Calculated properties

DFT-PBEsol gives Zn4S2SeTe in I-4 an onset energy of strong light absorption (abs. coeff. 10/μm) of 2.873 eV, a spectral reflectance at 589 nm of 25.59 %, a refractive index n (λ = 589 nm) of 3.034, an extinction coefficient at 589 nm of 0.191, a refractive index n (λ = 193 nm) of 2.063 and an extinction coefficient at 193 nm of 2.146.
DFT-HSE06 predicts that TiAg in Pmma has a formation enthalpy of 0.05 eV atom⁻¹. When TiAg (P4/nmm) is measured, the formation enthalpy is -0.01658 eV/atom (powder, direct synthesis calorimetry).
PBE0 gives YTaIr$_2$Sb$_2$ in Pmn2$_1$ a computed band gap of 2.20 eV.
DFT-r2SCAN gives Fe$_3$CoPdPt in P2/m (superlattice with a 2 + 2 repeat) a magnetic moment per atom of 1.90 μ_B/atom.
DFT-PBEsol predicts that Sc$_4$Os$_3$Ru$_3$Co$_2$ in R$\bar{3}$m (superlattice with a 2 + 2 repeat) has a magnetic moment per atom of 0.07 μ_B/atom.
DFT-HSE06 gives Sc$_4$Cu$_2$ZnAl in R$\bar{3}$m a DOS near E$_F$ (about ±0.4 eV) of 0.542 states/eV per atom.
AM05 gives ZrRu$_2$Si$_2$ in I4/mmm a DOS near E$_F$ (about ±0.4 eV) of 0.451 states/eV per atom.
DFT-PBEsol gives Hf2IrPdSi2 in P21/c (2 + 2 superlattice) a V/N of 15.6 Å³ per atom.
PET-OMAD-S (machine-learned potential) predicts that Ca$_2$SnPbAsP in Pm (superlattice with a 2 + 2 repeat) has a formation enthalpy of -0.70 eV atom⁻¹.
RPA@r2SCAN gives VWB$_4$ in Pmmm (superlattice with a 1 + 1 repeat) a formation enthalpy of -0.39 eV atom⁻¹.
DFT-r2SCAN gives TaOF$_2$ in P4/mmm a DOS near E$_F$ (about ±0.4 eV) of 0.456 states/eV per atom.
PET-OMat-S (machine-learned potential) gives Nb$_2$SeS in Pmm2 (superlattice with a 1 + 1 repeat) a V/N of 17.0 Å³ per atom.
TASK gives ScCoC$_2$ in Amm2 a DOS near E$_F$ (about ±0.4 eV) of 0.376 states/eV per atom.
DFT (LDA) gives Zn$_2$STe in I$\bar{4}$2d a computed band gap of 1.17 eV. In experiments on ZnS0.5Te0.5 (alloy), the band gap is 2.36 eV.
DFT-r2SCAN predicts that NbCuNi in Imma (superlattice with a 1 + 1 repeat) has a formation enthalpy of -0.01 eV atom⁻¹.
HISS predicts that MgZnS2 in P3m1 (1 + 1 superlattice) has a conduction-band effective mass of 0.23 m₀.